Relaxed structures from a DFT study of interstitial F in Nb2O5 (C2/c)

They can include metastable forms and reference structures, such as a clean host or a free molecule. Learned potentials proposed many of the starting structures, and made any amorphous part.

A periodic cell (FNb20O50, charge -1), relaxed in r2SCAN with forces of up to 0.15 eV/Å left:
71
Lattice="6.3972 -7.3394 0.0298 -7.8231 -2.4465 5.3619 -4.9713 -7.3394 -5.4214" pbc="T T T"
O -5.32 -6.858 -4.167
Nb -0.719 -13.503 -4.067
Nb -3.549 -11.042 -4.12
Nb -3.553 -6.112 -4.082
O -1.767 -15.02 -3.387
O -1.673 -10.171 -3.433
O 2.136 -11.958 -2.853
O -4.094 -9.544 -2.946
O -0.69 -12.547 -2.509
O -7.218 -10.103 -2.523
O -0.721 -7.594 -2.526
O -3.217 -11.879 -2.051
O 3.093 -9.402 -1.978
O -3.248 -6.967 -2.037
O -5.946 -8.018 -1.872
Nb -4.284 -13.379 -1.391
O -6.069 -12.632 -1.385
Nb -1.444 -10.982 -1.371
Nb -4.224 -8.538 -1.405
Nb -7.795 -8.434 -1.365
Nb 2.146 -6.063 -1.363
Nb 2.127 -10.958 -1.318
O 0.335 -10.25 -1.348
Nb -1.45 -6.071 -1.349
O 0.325 -5.43 -1.13
O -2.629 -14.327 -0.68
O -8.85 -11.837 -0.73
O -2.425 -9.444 -0.695
O 3.924 -6.983 -0.693
O -2.465 -4.526 -0.704
O -5.064 -14.918 -0.215
O -4.989 -10.049 -0.232
O 1.443 -7.636 -0.181
O -5.004 -5.138 -0.156
O 1.44 -2.718 -0.234
F -6.838 -7.003 -0.09
O -7.805 -9.494 0.114
O -7.822 -14.369 0.176
O -1.433 -11.944 0.191
O -1.505 -7.062 0.189
O -1.453 -2.175 0.188
O -10.34 -10.107 0.645
O -3.974 -12.57 0.656
O -4.026 -7.702 0.661
O 2.473 -5.255 0.705
O -3.968 -2.8 0.683
O -6.759 -11.753 1.315
Nb -4.953 -11.056 1.298
Nb -8.54 -11.045 1.304
Nb -8.406 -6.217 1.273
O -0.38 -9.31 1.367
Nb -2.167 -8.581 1.355
Nb 1.412 -8.584 1.366
Nb -5.021 -6.155 1.366
O -0.373 -4.399 1.374
Nb -2.183 -3.713 1.361
O -3.217 -10.104 1.995
O -9.516 -7.678 1.952
O -3.202 -5.295 1.979
O -6.75 -6.708 2.124
O -5.735 -9.485 2.476
O 0.667 -7.025 2.491
O -5.593 -4.468 2.466
O -8.662 -5.108 2.765
O -2.121 -7.598 2.884
O -4.591 -6.985 3.404
O -4.652 -1.987 3.407
Nb -2.86 -11.008 4.015
O -1.086 -10.24 4.033
Nb -5.668 -3.55 4.024
Nb -2.864 -6.053 4.061

A periodic cell (FNb20O50, charge +1), relaxed in r2SCAN with forces of up to 0.13 eV/Å left:
71
Lattice="6.3972 -7.3394 0.0298 -7.8231 -2.4465 5.3619 -4.9713 -7.3394 -5.4214" pbc="T T T"
F -5.176 -6.802 -4.224
Nb -0.746 -13.301 -4.13
Nb -3.569 -10.969 -4.065
Nb -3.303 -6.035 -4.068
O -7.086 -7.872 -3.519
O -1.714 -10.116 -3.397
O -2.067 -14.798 -3.301
O 2.127 -11.981 -2.89
O -4.278 -9.465 -2.92
O -0.64 -12.481 -2.523
O -7.098 -10.145 -2.491
O -0.685 -7.589 -2.534
O -3.176 -11.87 -2.061
O 3.188 -9.445 -2.01
O -3.194 -6.963 -2.027
Nb -4.199 -13.406 -1.43
O -5.992 -12.683 -1.394
Nb 2.186 -10.981 -1.359
Nb -1.389 -10.902 -1.381
Nb -7.762 -8.5 -1.402
Nb -4.219 -8.486 -1.356
Nb 2.161 -6.078 -1.372
O 0.402 -10.222 -1.344
Nb -1.379 -6.09 -1.308
O 0.385 -5.337 -1.329
O -5.97 -7.77 -1.202
O -2.411 -14.309 -0.692
O -8.821 -11.856 -0.738
O -2.423 -9.403 -0.716
O 3.947 -6.985 -0.66
O -2.44 -4.551 -0.711
O -4.897 -14.945 -0.244
O -4.919 -10.081 -0.232
O 1.408 -7.622 -0.204
O -4.953 -5.151 -0.191
O 1.443 -2.688 -0.192
O -7.694 -14.364 0.147
O -7.799 -9.478 0.126
O -1.369 -2.226 0.134
O -1.374 -11.924 0.153
O -1.377 -7.066 0.219
O -3.918 -12.594 0.645
O -10.313 -10.125 0.617
O -3.909 -7.696 0.684
O 2.485 -5.179 0.677
O -3.912 -2.774 0.678
O -6.741 -11.781 1.295
Nb -4.947 -11.062 1.294
Nb -8.502 -11.033 1.298
O -0.429 -9.425 1.303
Nb 1.296 -8.669 1.287
Nb -8.456 -6.068 1.263
Nb -4.954 -6.14 1.337
O -0.338 -4.44 1.344
Nb -2.124 -3.701 1.348
Nb -2.187 -8.591 1.378
O -6.725 -6.887 1.353
O -3.173 -10.148 2.003
O -9.487 -7.667 1.954
O -3.13 -5.271 1.993
O -5.678 -9.513 2.465
O 0.655 -7.1 2.486
O -5.654 -4.61 2.493
O -8.5 -5.141 2.824
O -2.105 -7.62 2.906
O -4.632 -2.075 3.322
O -4.614 -6.981 3.375
Nb -2.839 -10.968 4.033
O -1.062 -10.225 4.028
Nb -2.811 -6.017 4.007
Nb -5.667 -3.581 4.007

A periodic cell (FNb20O50, charge +3), relaxed in r2SCAN with forces of up to 0.50 eV/Å left:
71
Lattice="6.3972 -7.3394 0.0298 -7.8231 -2.4465 5.3619 -4.9713 -7.3394 -5.4214" pbc="T T T"
Nb -0.775 -13.465 -4.058
O -5.394 -6.895 -4.139
Nb -3.659 -6.168 -4.128
Nb -3.686 -10.904 -4.018
O -1.79 -14.988 -3.402
O -1.743 -10.029 -3.388
O 2.15 -11.964 -2.892
O -4.312 -9.419 -2.891
O -0.724 -7.291 -2.785
O -0.747 -12.449 -2.551
O -7.124 -9.992 -2.542
O 0.479 -7.919 -2.317
O -3.264 -11.814 -2.057
O -3.178 -6.925 -2.069
O 3.076 -9.385 -2.042
Nb -4.284 -13.388 -1.41
O -6.069 -12.649 -1.447
Nb -1.48 -10.872 -1.441
Nb 2.084 -10.943 -1.376
O 0.309 -10.213 -1.383
Nb -7.87 -8.453 -1.406
O -6.074 -7.692 -1.409
O 0.286 -5.3 -1.372
Nb -4.323 -8.413 -1.33
Nb -1.544 -5.998 -1.255
Nb 2.065 -5.877 -1.136
O -8.891 -11.844 -0.758
O -2.484 -14.251 -0.687
O -2.463 -9.353 -0.723
O 3.839 -6.933 -0.697
O -2.502 -4.466 -0.694
O -5.023 -14.915 -0.228
O -4.988 -9.97 -0.205
O -5.024 -5.134 -0.243
O 1.386 -2.644 -0.172
O 1.392 -7.537 -0.106
O -7.893 -14.382 0.105
O -7.8 -9.477 0.095
O -1.409 -11.825 0.182
O -1.417 -7.022 0.208
O -1.493 -2.115 0.176
O -3.978 -12.559 0.617
O -10.358 -10.083 0.596
O -3.955 -7.622 0.628
O -3.994 -2.786 0.647
O 2.37 -5.168 0.697
Nb -8.513 -11.141 1.039
O -6.747 -11.855 1.074
Nb -8.443 -5.951 1.194
Nb -4.98 -11.079 1.257
O -0.423 -9.333 1.335
Nb -2.188 -8.613 1.321
O -6.785 -6.872 1.304
Nb -5.006 -6.08 1.31
O -0.423 -4.38 1.296
Nb 1.371 -8.598 1.362
Nb -2.222 -3.636 1.363
F -9.587 -7.589 1.921
O -3.362 -10.03 2.007
O -3.223 -5.213 2
O 0.66 -7.052 2.508
O -5.751 -4.593 2.486
O -6.16 -9.629 2.561
O -2.153 -7.598 2.85
O -8.621 -5.092 2.79
O -4.715 -7.008 3.311
O -4.694 -2.049 3.365
Nb -2.966 -10.931 4.037
O -1.17 -10.189 3.991
Nb -2.826 -6.101 3.966
Nb -5.797 -3.55 3.993

A periodic cell (FNb20O50, charge +3, atomic moments summing to 1.7 μB), relaxed in r2SCAN with forces of up to 1.23 eV/Å left:
71
Lattice="6.3972 -7.3394 0.0298 -7.8231 -2.4465 5.3619 -4.9713 -7.3394 -5.4214" pbc="T T T"
Nb -0.874 -13.381 -3.994
Nb -3.582 -10.999 -4.007
F -5.293 -6.708 -3.958
Nb -3.367 -6.018 -4.049
O -1.708 -15.04 -3.388
O -1.723 -10.14 -3.366
O 2.151 -11.912 -2.854
O -4.207 -9.478 -2.858
O -7.14 -10.094 -2.559
O -0.698 -7.576 -2.5
O -0.724 -12.506 -2.436
O -3.221 -11.836 -1.999
O 3.21 -9.384 -2.017
O -3.205 -6.917 -1.987
Nb -4.241 -13.378 -1.396
O -6.053 -12.713 -1.394
Nb -1.41 -10.858 -1.352
Nb -7.829 -8.509 -1.369
O -6.036 -7.772 -1.419
Nb 2.133 -6.101 -1.357
Nb -1.389 -5.995 -1.386
O 0.388 -5.305 -1.367
Nb 2.171 -10.925 -1.328
O 0.385 -10.199 -1.33
Nb -4.247 -8.436 -1.328
O -2.455 -14.303 -0.699
O -8.873 -11.893 -0.712
O -2.411 -9.34 -0.699
O -2.4 -4.46 -0.685
O 4.001 -6.999 -0.65
O -4.995 -10.04 -0.252
O -4.956 -14.95 -0.229
O 1.46 -7.616 -0.173
O -4.926 -5.13 -0.153
O 1.413 -2.701 -0.133
O -1.344 -2.176 0.113
O -7.771 -14.428 0.236
O -1.405 -11.876 0.204
O -7.832 -9.507 0.154
O -1.348 -6.908 0.236
O -3.957 -12.573 0.663
O -10.368 -10.122 0.667
O -3.937 -7.68 0.674
O 2.442 -5.253 0.743
O -3.844 -2.779 0.684
O -0.877 -1.499 1.021
Nb -5.072 -11.063 1.239
O -6.808 -11.811 1.264
Nb -8.575 -11.019 1.329
O -0.343 -9.319 1.341
Nb -2.042 -8.398 1.266
O -6.791 -6.917 1.278
Nb -5.04 -6.179 1.337
Nb -8.503 -6.015 1.261
O -0.393 -4.362 1.347
Nb 1.439 -8.595 1.372
Nb -2.27 -3.895 1.434
O -3.126 -10.083 1.834
O -9.528 -7.651 1.959
O -3.19 -5.369 2.08
O -5.651 -9.533 2.469
O 0.742 -7.043 2.494
O -5.694 -4.639 2.513
O -2.134 -7.665 2.93
O -8.526 -5.149 2.873
O -4.651 -7.012 3.405
O -4.666 -2.088 3.376
Nb -2.884 -10.697 3.592
Nb -5.666 -3.635 4.035
O -1.112 -10.274 4.096
Nb -2.858 -6.114 4.123

A periodic cell (FNb20O50, atomic moments summing to 0.9 μB), relaxed in r2SCAN with forces of up to 0.18 eV/Å left:
71
Lattice="6.3972 -7.3394 0.0298 -7.8231 -2.4465 5.3619 -4.9713 -7.3394 -5.4214" pbc="T T T"
O -5.315 -6.866 -4.161
Nb -3.551 -11.054 -4.114
Nb -3.557 -6.12 -4.08
Nb -0.724 -13.523 -4.047
O -1.766 -15.043 -3.388
O -1.721 -10.171 -3.422
O 2.157 -11.95 -2.872
O -4.189 -9.535 -2.939
O -0.692 -12.528 -2.521
O -7.172 -10.073 -2.546
O -0.716 -7.604 -2.53
O -3.231 -6.967 -2.052
O -3.231 -11.875 -2.049
O 3.076 -9.371 -1.982
O -5.993 -7.857 -1.718
Nb -4.297 -13.387 -1.416
O -6.074 -12.655 -1.395
Nb -1.44 -10.963 -1.389
O 0.339 -10.244 -1.366
Nb -7.798 -8.471 -1.355
Nb -4.241 -8.514 -1.418
Nb -1.429 -6.065 -1.362
Nb 2.139 -10.933 -1.344
Nb 2.164 -6.1 -1.344
O 0.358 -5.401 -1.249
O -2.538 -14.293 -0.732
O -8.867 -11.888 -0.719
O -2.448 -9.439 -0.711
O 3.933 -6.984 -0.681
O -2.471 -4.526 -0.718
O -4.995 -14.928 -0.225
O -5.006 -10.04 -0.242
O 1.431 -7.648 -0.185
O -5.027 -5.173 -0.207
O 1.417 -2.727 -0.227
O -7.845 -9.599 0.079
O -7.812 -14.395 0.174
O -1.403 -11.972 0.151
O -1.469 -7.059 0.169
O -1.452 -2.166 0.185
F -6.87 -7.333 0.413
O -3.949 -12.563 0.645
O -10.349 -10.134 0.648
O -3.999 -7.7 0.643
O 2.468 -5.263 0.71
O -3.972 -2.823 0.669
Nb -8.522 -6.162 1.226
O -6.744 -11.778 1.323
Nb -8.525 -11.069 1.313
Nb -4.965 -11.027 1.293
O -0.38 -9.328 1.344
Nb -2.156 -8.586 1.336
Nb -4.928 -6.114 1.333
O -0.371 -4.428 1.347
Nb -2.153 -3.693 1.34
Nb 1.409 -8.605 1.36
O -9.503 -7.689 1.929
O -3.214 -10.102 1.987
O -3.189 -5.282 1.951
O -6.755 -6.238 2.203
O -5.736 -9.461 2.447
O 0.668 -7.047 2.48
O -5.553 -4.455 2.472
O -8.751 -5.116 2.784
O -2.121 -7.603 2.866
O -4.611 -7.009 3.387
O -4.655 -2.016 3.402
Nb -2.857 -10.993 4.015
O -1.075 -10.255 4.021
Nb -2.875 -6.089 4.064
Nb -5.661 -3.549 4.075

A periodic cell (FNb20O50, charge +2, atomic moments summing to 0.9 μB), relaxed in r2SCAN with forces of up to 0.42 eV/Å left:
71
Lattice="6.3972 -7.3394 0.0298 -7.8231 -2.4465 5.3619 -4.9713 -7.3394 -5.4214" pbc="T T T"
Nb -0.714 -13.412 -4.012
Nb -3.587 -11.025 -4.029
O -5.36 -6.866 -4.026
Nb -3.577 -6.126 -4.023
O -1.765 -10.142 -3.352
O -1.769 -14.958 -3.316
O 2.083 -11.918 -2.877
O -6.967 -9.865 -2.762
O -4.28 -9.489 -2.841
O -0.688 -7.677 -2.459
O -0.714 -12.475 -2.449
O -3.248 -11.841 -1.977
O -3.251 -6.949 -1.998
O 3.133 -9.394 -1.949
O -6.996 -10.35 -1.542
Nb 2.033 -10.905 -1.36
O 0.29 -10.179 -1.357
Nb -7.86 -8.362 -1.45
Nb -1.348 -6.201 -1.411
Nb -4.275 -13.399 -1.325
O -6.046 -12.709 -1.321
Nb -1.487 -10.977 -1.268
Nb -4.228 -8.484 -1.318
O -6.075 -7.793 -1.278
Nb 2.144 -6.029 -1.304
O 0.349 -5.305 -1.308
O -2.439 -4.533 -0.791
O -8.851 -11.806 -0.669
O -2.471 -9.381 -0.653
O -2.434 -14.263 -0.637
O 3.925 -6.93 -0.611
O -4.955 -14.95 -0.176
O -4.951 -5.104 -0.164
O -4.958 -10.02 -0.149
O 1.409 -7.577 -0.135
O 1.423 -2.689 -0.132
O -7.839 -14.335 0.213
O -1.455 -6.997 0.231
O -1.424 -2.146 0.22
O -1.435 -11.908 0.277
F -7.964 -9.246 0.408
O -3.958 -12.569 0.727
O -10.352 -10.129 0.693
O -3.959 -7.644 0.729
O -3.93 -2.78 0.68
O 2.424 -5.207 0.757
Nb -2.182 -3.907 0.984
O -6.795 -11.68 1.277
Nb -8.623 -11.119 1.318
Nb -4.979 -11.014 1.376
O -0.369 -9.291 1.37
Nb -2.165 -8.563 1.393
Nb 1.405 -8.583 1.375
O -6.779 -6.833 1.356
Nb -8.585 -6.126 1.407
Nb -5.023 -6.12 1.365
O -0.413 -4.423 1.411
O -3.178 -10.105 2.05
O -9.582 -7.69 2.018
O -3.155 -5.16 2.064
O -5.702 -9.477 2.541
O -5.701 -4.582 2.541
O 0.703 -7.07 2.579
O -2.149 -7.575 2.928
O -8.553 -5.133 2.925
O -4.663 -6.925 3.399
O -4.575 -2.096 3.406
Nb -2.876 -10.917 4.092
O -1.085 -10.184 4.087
Nb -2.865 -6.054 4.067
Nb -5.715 -3.582 4.062

A periodic cell (FNb20O50, charge +5), relaxed in r2SCAN with forces of up to 1.60 eV/Å left:
71
Lattice="6.3972 -7.3394 0.0298 -7.8231 -2.4465 5.3619 -4.9713 -7.3394 -5.4214" pbc="T T T"
O 1.074 -14.134 -4.157
Nb -3.494 -11.055 -4.108
Nb -0.826 -13.653 -4.019
Nb -3.585 -6.233 -3.807
O -1.728 -10.148 -3.37
O -1.692 -15.122 -3.302
O -4.224 -9.538 -2.935
O 2.177 -11.956 -2.835
O -0.65 -12.508 -2.589
O -7.051 -10.122 -2.511
O -0.71 -7.645 -2.471
O -3.186 -11.916 -2.069
O 3.237 -9.414 -1.964
O -3.241 -7 -2.031
Nb -4.153 -13.396 -1.385
O -6.033 -12.813 -1.396
Nb -1.365 -10.967 -1.363
O 0.427 -10.217 -1.388
Nb -4.25 -8.636 -1.353
O -6.015 -7.859 -1.378
Nb 2.223 -6.125 -1.372
Nb -1.313 -5.986 -1.364
Nb -7.786 -8.613 -1.294
O 0.457 -5.332 -1.327
Nb 2.2 -10.893 -1.225
O -8.775 -11.935 -0.762
O -2.492 -14.424 -0.672
O -2.421 -9.451 -0.699
O 4.063 -6.912 -0.698
O -2.368 -4.504 -0.71
O -4.955 -5.19 -0.278
F -4.978 -14.997 -0.151
O -4.951 -10.171 -0.24
O 1.479 -2.729 -0.215
O 1.546 -7.598 -0.114
O -1.434 -12.018 0.122
O -7.669 -9.651 0.219
O -1.356 -7.018 0.192
O -1.298 -2.053 0.23
O -7.699 -13.857 0.613
O -10.349 -10.143 0.637
O 2.627 -5.218 0.64
O -3.974 -12.655 0.675
O -3.915 -7.735 0.653
O -3.882 -2.821 0.671
O -6.615 -13.329 0.88
O -6.794 -6.975 1.229
Nb -5.057 -6.234 1.207
Nb -8.73 -10.953 1.32
O -0.336 -9.398 1.277
Nb -2.044 -8.479 1.272
Nb -8.555 -6.174 1.312
O -0.29 -4.47 1.324
Nb -1.984 -3.551 1.269
O -6.743 -12.017 1.362
Nb -4.713 -10.96 1.385
Nb 1.4 -8.641 1.388
O -3.084 -5.241 1.849
O -3.085 -10.144 1.96
O -9.536 -7.737 2.003
O -5.624 -4.694 2.414
O -5.747 -9.624 2.479
O 0.737 -7.137 2.559
O -8.495 -5.158 2.833
O -2.101 -7.686 2.933
O -4.591 -7.021 3.296
O -4.588 -2.155 3.37
Nb -2.863 -5.91 3.572
Nb -5.641 -3.7 3.939
Nb -2.733 -10.926 4.01
O -0.981 -10.221 3.98

A periodic cell (FNb20O50, charge +4, atomic moments summing to 0.9 μB), relaxed in r2SCAN with forces of up to 0.75 eV/Å left:
71
Lattice="6.3972 -7.3394 0.0298 -7.8231 -2.4465 5.3619 -4.9713 -7.3394 -5.4214" pbc="T T T"
O -5.37 -6.892 -4.124
Nb -3.641 -6.15 -4.115
Nb -0.745 -13.471 -4.045
Nb -3.722 -10.859 -4.002
O -1.795 -14.983 -3.401
O -1.771 -10.042 -3.391
O 2.192 -11.959 -2.89
O -4.34 -9.39 -2.895
O -0.525 -7.507 -2.626
O -0.731 -12.452 -2.536
O -7.157 -9.997 -2.523
O 0.717 -7.897 -2.236
O -3.276 -11.804 -2.063
O -3.12 -6.956 -2.088
O 3.047 -9.356 -2.04
Nb -1.481 -10.88 -1.465
Nb -4.28 -13.379 -1.418
O -6.068 -12.638 -1.39
Nb 2.071 -10.941 -1.366
O 0.305 -10.207 -1.391
Nb -7.885 -8.462 -1.387
O -6.089 -7.692 -1.399
O 0.298 -5.301 -1.357
Nb -4.335 -8.395 -1.317
Nb -1.537 -5.988 -1.252
Nb 2.098 -5.784 -1.057
O -8.888 -11.884 -0.872
O -2.494 -14.242 -0.691
O -2.481 -9.359 -0.719
O 3.818 -6.918 -0.677
O -2.486 -4.462 -0.69
O -5.014 -5.139 -0.265
O -5.011 -14.921 -0.225
O -5.015 -9.979 -0.219
O 1.389 -2.631 -0.185
O 1.36 -7.509 -0.118
O -7.903 -14.38 0.103
O -7.854 -9.46 0.138
O -1.433 -11.819 0.175
O -1.431 -7.019 0.211
O -1.498 -2.102 0.184
O -4.003 -12.565 0.623
O -10.352 -10.101 0.595
O -3.962 -7.633 0.621
O -4 -2.775 0.637
O 2.372 -5.135 0.747
Nb -8.629 -11.206 0.87
O -6.837 -11.74 1.225
Nb -4.983 -11.082 1.242
Nb -8.437 -5.953 1.193
O -0.409 -9.343 1.312
Nb -2.18 -8.66 1.269
O -6.782 -6.868 1.294
Nb -5.003 -6.083 1.299
O -0.438 -4.376 1.317
Nb 1.376 -8.581 1.365
Nb -2.233 -3.632 1.371
F -9.514 -7.668 1.917
O -3.373 -10.044 1.982
O -3.215 -5.228 1.98
O -5.786 -4.58 2.432
O 0.644 -7.049 2.502
O -6.095 -9.507 2.56
O -2.128 -7.641 2.832
O -8.651 -5.109 2.794
O -4.715 -6.982 3.288
O -4.723 -2.048 3.365
O -1.213 -10.181 3.947
Nb -2.78 -6.184 3.91
Nb -5.859 -3.549 3.935
Nb -3.008 -10.942 4.034

A periodic cell (FNb20O50, charge +5), relaxed in r2SCAN with forces of up to 1.08 eV/Å left:
71
Lattice="6.3972 -7.3394 0.0298 -7.8231 -2.4465 5.3619 -4.9713 -7.3394 -5.4214" pbc="T T T"
Nb -3.483 -11.156 -4.125
Nb -3.348 -5.985 -4.061
Nb -0.804 -13.428 -4.008
F -5.272 -6.728 -4.011
O -5.654 -8.943 -3.847
O -1.699 -15.046 -3.404
O -1.885 -10.075 -3.364
O -4.52 -9.309 -3.262
O 2.134 -11.94 -2.858
O -7.177 -10.095 -2.574
O -0.801 -12.476 -2.489
O -0.711 -7.581 -2.505
O -3.287 -11.763 -2.048
O 3.192 -9.405 -2.021
O -3.236 -6.963 -2.015
O -6.024 -7.81 -1.465
Nb -4.248 -13.368 -1.426
O -6.052 -12.71 -1.378
Nb -1.455 -10.855 -1.357
O 0.346 -10.216 -1.375
Nb -7.866 -8.51 -1.356
Nb 2.169 -6.136 -1.412
Nb -1.356 -6 -1.382
Nb 2.138 -10.935 -1.338
O 0.411 -5.339 -1.331
Nb -4.246 -8.285 -1.059
O -2.452 -14.281 -0.718
O -8.864 -11.873 -0.721
O -2.465 -9.328 -0.697
O 3.983 -7.03 -0.658
O -2.372 -4.448 -0.694
O -4.988 -10.08 -0.355
O -4.947 -14.942 -0.252
O 1.441 -7.656 -0.235
O 1.504 -2.793 -0.207
O -4.919 -5.116 -0.142
O -7.808 -14.429 0.225
O -1.425 -11.856 0.199
O -7.861 -9.491 0.177
O -1.406 -6.934 0.23
O -0.876 -2.116 0.427
O -3.795 -2.754 0.642
O -3.957 -12.569 0.657
O -10.395 -10.135 0.654
O -3.994 -7.655 0.714
O 2.454 -5.35 0.674
Nb -5.08 -11.059 1.186
O -6.816 -11.815 1.252
Nb -8.576 -11.021 1.325
Nb 1.488 -8.569 1.333
Nb -1.977 -8.449 1.315
O -6.805 -6.907 1.258
Nb -8.523 -6 1.265
O -0.302 -9.332 1.377
Nb -5.119 -6.059 1.419
O -0.372 -4.348 1.395
Nb -2.272 -3.909 1.379
O -3.115 -10.092 1.895
O -9.518 -7.657 1.963
O -3.182 -5.357 2.072
O -5.642 -9.532 2.393
O 0.758 -7.022 2.461
O -5.731 -4.565 2.5
O -2.116 -7.644 2.93
O -8.525 -5.196 2.914
O -4.663 -7.001 3.381
O -4.656 -2.075 3.387
Nb -2.914 -10.782 3.64
O -1.128 -10.304 4.146
Nb -2.857 -6.097 4.117
Nb -5.681 -3.587 4.084

A periodic cell (FNb20O50, charge +4, atomic moments summing to 0.9 μB), relaxed in r2SCAN with forces of up to 0.97 eV/Å left:
71
Lattice="6.3972 -7.3394 0.0298 -7.8231 -2.4465 5.3619 -4.9713 -7.3394 -5.4214" pbc="T T T"
O -5.27 -6.811 -4.13
Nb -0.751 -13.609 -4.036
Nb -3.499 -11.017 -4.044
Nb -3.502 -6.256 -3.758
O -1.702 -15.063 -3.327
O -1.707 -10.114 -3.327
O 2.16 -11.901 -2.864
O -4.238 -9.508 -2.876
O -0.59 -12.493 -2.567
O -7.136 -10.193 -2.41
O -0.709 -7.584 -2.338
O -3.176 -11.865 -2.024
O 3.204 -9.406 -1.976
O -3.249 -6.972 -1.942
Nb -1.278 -11.072 -1.386
O -6.08 -7.806 -1.421
Nb -4.146 -13.339 -1.33
O -5.998 -12.666 -1.288
Nb 2.179 -10.975 -1.288
O 0.408 -10.187 -1.268
Nb -7.871 -8.59 -1.277
Nb -4.362 -8.566 -1.318
Nb 2.243 -6.009 -1.331
Nb -1.308 -6.009 -1.212
O 0.446 -5.284 -1.237
O -2.382 -9.45 -0.691
O -2.398 -4.471 -0.66
O -2.452 -14.323 -0.646
O -8.809 -11.784 -0.575
O 3.932 -7.023 -0.625
O -7.548 -14.552 -0.233
O -4.938 -10.074 -0.165
O -4.945 -5.159 -0.196
F -4.871 -14.961 -0.097
O 1.456 -7.529 -0.103
O 1.475 -2.688 -0.15
O -1.39 -11.977 0.187
O -7.796 -9.457 0.308
O -1.403 -6.989 0.347
O -1.319 -2.044 0.279
O -3.921 -12.585 0.731
O -10.33 -10.116 0.713
O -3.92 -7.704 0.693
O 2.643 -5.168 0.709
O -3.9 -2.752 0.713
Nb -2.139 -8.747 1.055
O -6.734 -6.893 1.332
Nb -4.989 -6.171 1.328
Nb -2.035 -3.53 1.304
O -6.757 -11.762 1.385
Nb -4.995 -11.07 1.399
O -0.371 -9.303 1.417
Nb 1.425 -8.57 1.374
Nb -8.541 -6.174 1.353
O -0.308 -4.405 1.369
Nb -8.529 -10.99 1.474
O -3.032 -5.254 1.914
O -3.128 -10.075 2.064
O -9.521 -7.702 2.074
O -5.652 -9.477 2.529
O 0.752 -7.056 2.609
O -5.532 -4.63 2.563
O -8.494 -5.183 2.893
O -1.98 -7.566 3.076
O -4.494 -6.93 3.361
O -4.647 -2.058 3.438
Nb -2.86 -5.597 3.786
Nb -2.846 -11.006 4.002
O -1.062 -10.269 3.976
Nb -5.708 -3.591 4.068
O -1.987 -8.114 4.268

A periodic cell (FNb20O50, charge +3, atomic moments summing to 1.7 μB), relaxed in r2SCAN with forces of up to 0.39 eV/Å left:
71
Lattice="6.3972 -7.3394 0.0298 -7.8231 -2.4465 5.3619 -4.9713 -7.3394 -5.4214" pbc="T T T"
Nb -3.6 -11.111 -4.177
O -5.331 -6.958 -4.162
Nb -0.686 -13.465 -4.102
Nb -3.582 -6.228 -4.111
O -1.648 -10.137 -3.565
O -1.689 -15.059 -3.423
O -4.178 -9.574 -2.958
O 2.18 -12.038 -2.869
O -7.051 -10.093 -2.56
O -0.66 -12.537 -2.529
O -0.674 -7.722 -2.504
O -3.135 -11.875 -2.085
O 3.191 -9.473 -2.037
O -3.187 -7.052 -2.048
Nb -1.386 -10.749 -1.81
Nb -7.737 -8.487 -1.493
Nb -4.146 -13.426 -1.406
O -5.94 -12.684 -1.362
Nb 2.249 -10.986 -1.376
Nb -4.207 -8.586 -1.419
O -5.963 -7.8 -1.444
O 0.374 -5.433 -1.405
O 0.392 -10.347 -1.31
Nb -1.412 -6.179 -1.327
Nb 2.139 -6.2 -1.339
O -8.768 -11.864 -0.764
O -2.361 -14.309 -0.719
O -2.36 -9.487 -0.718
O 3.981 -7.026 -0.704
O -2.472 -4.618 -0.718
O -4.906 -10.109 -0.257
O 1.452 -2.771 -0.268
O -4.889 -14.963 -0.203
O 1.455 -7.7 -0.235
F -4.971 -5.256 -0.199
O -7.77 -14.401 0.149
O -1.261 -12.037 0.084
O -7.718 -9.412 0.143
O -1.409 -2.234 0.145
O -1.386 -7.098 0.225
O -10.294 -10.179 0.599
O -3.909 -7.745 0.648
O -3.797 -12.619 0.66
O 2.476 -5.293 0.653
O -3.932 -2.879 0.654
O -0.898 -11.358 1.084
Nb -8.398 -10.886 1.181
O -6.693 -11.795 1.273
Nb -4.906 -11.077 1.282
O -6.708 -6.867 1.268
O -0.365 -4.511 1.262
Nb -2.149 -3.753 1.332
O -0.296 -9.241 1.392
Nb -2.12 -8.609 1.377
Nb 1.512 -8.63 1.353
Nb -8.617 -6.37 1.356
Nb -4.922 -6.342 1.537
O -3.112 -10.191 1.983
O -9.534 -7.854 1.981
O -3.109 -5.322 2.001
O -5.632 -9.545 2.431
O 0.784 -7.059 2.489
O -5.558 -4.645 2.472
O -8.535 -5.269 2.818
O -2.118 -7.642 2.913
O -4.642 -7.025 3.351
O -4.589 -2.087 3.353
Nb -2.788 -10.995 4.03
O -1.009 -10.294 3.987
Nb -2.727 -6.046 4.045
Nb -5.6 -3.633 4.012
